Calculated properties

Within SevenNet-l3i5 (machine-learned potential), tetragonal Hf2GeSiO8 (space group I-4) (+0.8% (001) biaxial strain) is found to have an energy relative to the unstrained structure of 1.750 meV/atom and a mean biaxial stress (tension positive) of 3.412 GPa.

Within PET-OMAD-S (machine-learned potential), YInN2 (space group R-3m) is found to have a V/N of 13.4 Å³ per atom.

Within PET-OMat-S (machine-learned potential), trigonal Sn5SiGe6 (space group P31m) (-1% (0001) biaxial strain) is found to have an energy relative to the unstrained structure of 2.214 meV/atom and a mean biaxial stress (tension positive) of -1.263 GPa.

cubic MoOS (space group F-43m) was studied in GGA-PBEsol, where its maximum local spin moment equals 1.719 μB.

Within LDA, Al3B5C (space group Amm2) (+3% biaxial strain in the (001) plane) is found to have a calculated bandgap of 0.00 eV.

orthorhombic CaMnAsBr (space group Pmm2) was studied in r²SCAN (remark: not the ground state; doubtful: it includes the strain energy of another functional's geometry), where its formation energy equals -1.05 eV atom⁻¹.

orthorhombic ordered Ge0.625Si0.375 (space group Pmm2) ([100] axis strained uniaxially by +1.5%) was studied in GGA-PBEsol, where its energy relative to the unstrained structure equals 2.059 meV/atom and its uniaxial stress σ (positive in tension) equals 2.007 GPa.

Within GGA-PBE, rhombohedral Zr5CN4 (space group R-3m) (+1.6% (10-10) biaxial strain) is found to have a DOS within ~0.2 eV of EF of 0.326 states/eV per atom.

Within WC, trigonal TaHfS2Se2 (space group P3m1) is found to have a DOS within ~0.2 eV of EF of 0.451 states/eV per atom.

A sheet of ordered Sn0.25Ge0.75Se (biaxial in-plane strain ε = -0.8%) was studied in PBE+SOC, where its effective mass of electrons equals 0.18 m_e.

Within PBE0, hexagonal NaSnP (space group P63mc) is found to have a calculated bandgap of 1.81 eV. In the lab, it shows an optical gap of 0.95 eV (from a Tauc plot for an indirect gap, at an unstated temperature, by diffuse reflectance).

Within GGA-PBEsol, tetragonal GdCo2Ge2 (space group I4/mmm) is found to have a formation energy of -0.68 eV atom⁻¹.

Within GGA-PBE, HfWMo2N4 (space group P2/m) (+3% shear strain between [010] and [100]) is found to have a mean nearest-neighbour (NN) spacing of 2.197 Å, a shortest W–neighbor distance in the first coordination shell of 2.188 Å and a first-shell W bond distance (max.) of 2.193 Å.

monoclinic AgInCuSn (space group Pm) (under 6 GPa) was studied in GGA-PBE, where its V/N equals 19.4 Å³ per atom.

3R-MoSSe (space group R3m) (-2% biaxial strain in the (0001) plane) was studied in MACE-MPA-0+D3(BJ) (machine-learned potential), where its V/N equals 18.1 Å³ per atom.

tetragonal SnSi2 (space group I-4m2) (+1.6% biaxial strain parallel to (110), zero out-of-plane strain) was studied in r²SCAN, where its wavenumber of the lowest-lying optical phonon at the Brillouin zone centre (negative if imaginary) equals 71.28 cm⁻¹.

monoclinic Mn3Ni3Sn2 (space group Pm) was studied in MACE-MPA-0 (machine-learned potential), where its V/N equals 14.2 Å³ per atom.

Zr3GeSn2 (space group Cm) was studied in RPBE, where its DOS within ~0.2 eV of EF equals 0.418 states/eV per atom.

trigonal MgGeN2 (space group P3m1) (under 4 GPa) was studied in LDA, where its calculated bandgap equals 0.29 eV. When MgGeN2 (Pna21) is measured, the band gap is 4.28 eV (film, optical transmittance).

Within GGA-PBEsol, cubic TiSiO4 (space group F-43m) is found to have a Hill-averaged Poisson ratio of 0.397, a polycrystalline longitudinal elastic wave velocity vl of 8.938 km/s, a polycrystalline shear wave velocity of 3.696 km/s and a θD from the mean sound velocity of 454.2 K.

tetragonal WS3 (space group P4/ncc) was studied in HSE06@PBE, where its calculated bandgap equals 1.33 eV.

Within WC, tetragonal ordered Ge0.25Si0.75 (space group P-4m2) is found to have a V/N of 21.0 Å³ per atom.

monoclinic ZnCdSi2O6 (space group Cm) (-1.5% (010) biaxial strain) was studied in GGA-PBEsol, where its directional harmonic mean hole mass ⟨1/mh*⟩⁻¹ equals 0.881 m_e, its energy relative to the unstrained structure equals 6.025 meV/atom and its mean biaxial stress (tension positive) equals -6.472 GPa.

hexagonal W6ZnSiTe6 (space group P-6) (with the lattice vectors of W6ZnSiSe6) was studied in GGA-PBE, where its DOS within ~0.4 eV of EF equals 0.377 states/eV per atom.

orthorhombic TiNb (space group Cmmm) was studied in PET-OMat-S (machine-learned potential), where its V/N equals 17.7 Å³ per atom.

Within r²SCAN, trigonal CsVMo2O8 (space group P-3m1) (under 8 GPa) is found to have a maximum local spin moment of 1.516 μB.

hexagonal ordered Pt2In0.5Ga0.5 (space group P-6m2) was studied in MS2, where its calculated bandgap equals 0.00 eV.

Within GGA-PBE, hexagonal NbSiC2 (space group P63mc) is found to have a V/N of 12.4 Å³ per atom.

trigonal In2GaNAs2 (space group P3m1) (under 6 GPa) was studied in GGA-PBE, where its V/N equals 21.4 Å³ per atom.

Within rev-vdW-DF2, orthorhombic ordered SnS0.5Se0.5 (space group Amm2) (-1% (001) biaxial strain) is found to have a V/N of 25.1 Å³ per atom.

tetragonal GeScSbSe2Te2 (space group I-4m2) ([001] axis strained uniaxially by +1.2%) was studied in GGA-PBE (remark: doubtful), where its DOS within ~0.2 eV of EF equals 0.170 states/eV per atom.

tetragonal Mg2Pb3As3 (space group P4mm) was studied in MACE-MPA-0 (machine-learned potential), where its V/N equals 25.0 Å³ per atom.